tetragonal AgGaS₂, biaxially strained by +1.5% in the (110) plane by PBEsol (remark: without LO-TO splitting) => top zone-centre optical mode 343 cm^-1; vs observed: unstrained AgGaS2 (I-42d): highest zone-centre phonon = 368 cm⁻¹ (a transverse E mode)
Ba2CdO3 in P-3m1 by LDA (remark: without LO-TO splitting) => top zone-centre optical mode 422 cm^-1
InO₃PSr₃ in P6₃/mmc, hexagonal by SevenNet-0 (machine-learned potential) (remark: without LO-TO splitting) => top zone-centre optical mode 633 cm^-1
Cs2Na2Mg4SbAs3 in I4mm, -3.6% biaxial strain in the (001) plane by PBEsol (remark: without LO-TO splitting) => top zone-centre optical mode 353 cm^-1